{"compound": "Ge2 Nb1", "space_group": "No. 139", "system": "(001)-plane biaxial strain: +1.5%, cell clamped out of plane", "method": "LDA", "density of states within about 0.2 eV of the Fermi level [states/eV per atom]": 0.339, "mean Fermi velocity [10⁵ m/s]": 6.571}
{"compound": "HfTe", "space_group": "P4/nmm", "system": "+3.6% biaxial strain in the (001) plane, other dimensions held", "method": "HSE06+D3(BJ)", "remark": "doubtful: it relaxed to a cell whose proportions differ from the given one's by over 8%", "density of states within about 0.2 eV of the Fermi level [states/eV per atom]": 0.433, "mean Fermi velocity [10⁵ m/s]": 3.014, "energy relative to the unstrained cell [meV/atom]": 48.62, "mean in-plane stress, positive in tension [GPa]": 8.904}
{"compound": "Ir1 Mo2 O6", "space_group": "No. 164", "system": "pressurized to 5 GPa", "method": "HSE06", "remark": "not the ground state", "density of states within about 0.2 eV of the Fermi level [states/eV per atom]": 0.114, "spin polarisation near the Fermi level [%]": 7.83, "largest spin moment on one atom [μB]": 1.423}
{"compound": "Ta2NbN3", "space_group": "P-6", "method": "LAK", "density of states within about 0.2 eV of the Fermi level [states/eV per atom]": 0.086}
{"compound": "P2 Sc1 Zr1", "space_group": "No. 166", "system": "under uniaxial strain of -1.2% in the [0001] direction", "method": "SG4", "density of states within about 0.2 eV of the Fermi level [states/eV per atom]": 0.369, "mean Fermi velocity [10⁵ m/s]": 6.370, "energy relative to the unstrained cell [meV/atom]": 1.070, "uniaxial stress, positive in tension [GPa]": -1.536}
{"compound": "ZrAl3-type Pd3In", "system": "-0.5% (110) biaxial strain", "method": "r2SCAN", "density of states within about 0.2 eV of the Fermi level [states/eV per atom]": 0.350, "energy relative to the unstrained cell [meV/atom]": 0.544, "mean in-plane stress, positive in tension [GPa]": -1.066}
{"compound": "N2 W1", "space_group": "No. 166", "method": "r2SCAN+SOC", "density of states within about 0.2 eV of the Fermi level [states/eV per atom]": 0.337, "mean Fermi velocity [10⁵ m/s]": 4.981}
{"compound": "Mn2AlB2 MAB phase", "system": "under uniaxial strain of -2% in the [001] direction", "method": "r2SCAN", "density of states within about 0.2 eV of the Fermi level [states/eV per atom]": 0.310, "spin polarisation near the Fermi level [%]": 46.17, "largest spin moment on one atom [μB]": 0.514, "energy relative to the unstrained cell [meV/atom]": 5.699, "uniaxial stress, positive in tension [GPa]": -10.50, "experiment": "unstrained Mn2AlB2 (Cmmm): ordered moment 0.71 μB (for Mn, 1.6 K, neutron powder diffraction)"}
{"compound": "Mo1 Rh1 W2", "space_group": "No. 166", "system": "in the W2MoCo lattice", "method": "BEEF-vdW", "density of states within about 0.2 eV of the Fermi level [states/eV per atom]": 1.095, "mean Fermi velocity [10⁵ m/s]": 3.939}
{"compound": "As2 Hf1 Pb2 Zr3", "space_group": "No. 156", "method": "HSE06", "density of states within about 0.2 eV of the Fermi level [states/eV per atom]": 0.645, "elastic constant C11 [GPa]": 98.22, "elastic constant C12 [GPa]": 119.7, "elastic constant C13 [GPa]": 93.26, "elastic constant C33 [GPa]": 135.5, "elastic constant C44 [GPa]": 90.69}
{"compound": "Hg1 Mo3", "space_group": "No. 223", "method": "HSE06", "density of states within about 0.2 eV of the Fermi level [states/eV per atom]": 0.426}
{"compound": "gray As", "system": "under uniaxial strain of +1.5% in the [11-20] direction", "method": "BLYP", "remark": "doubtful: the k-mesh, or the interpolation on it, may be too coarse", "density of states within about 0.2 eV of the Fermi level [states/eV per atom]": 0.084}
{"compound": "PbHgZnTe3", "space_group": "I4mm", "method": "HSE06", "density of states within about 0.2 eV of the Fermi level [states/eV per atom]": 0.395}
{"compound": "Pt1 Se6 V1 Zr1", "space_group": "No. 156", "method": "rev-vdW-DF2", "density of states within about 0.2 eV of the Fermi level [states/eV per atom]": 0.380, "spin polarisation near the Fermi level [%]": 63.19, "largest spin moment on one atom [μB]": 1.366}
{"compound": "Au1 C2 Hg1 Ta4", "space_group": "No. 187", "system": "in the Hf4AuHgC2 lattice", "method": "WC", "density of states within about 0.2 eV of the Fermi level [states/eV per atom]": 0.407}
{"compound": "Cu1 Ge1 P1 S1", "space_group": "No. 160", "system": "+4.5% [0001]/[1-100] shear strain", "method": "PBEsol", "density of states within about 0.2 eV of the Fermi level [states/eV per atom]": 0.089, "energy relative to the unstrained cell [meV/atom]": 4.528, "shear stress [GPa]": 1.734}